## sulvanite Cu₃NbSe₄
rev-vdW-DF2 results
cell parameter a: 5.641 Å
observed: a = 5.638 Å (X-ray diffraction)

## α-Li₃N, using the r²SCAN-relaxed structure
RPA results
E_form: -0.45 eV atom⁻¹
observed: formation enthalpy = -170 kJ/mol, or -0.43 eV per atom (by oxide melt drop solution calorimetry)

## BaV₂O₅(SeO₃) [Pnma, no. 62]
vdW-DF-cx results
E_form: -2.23 eV atom⁻¹

## CsCl-type TlBr
revPBE results
cell parameter a: 4.159 Å
observed: a = 3.98 Å (CsCl type)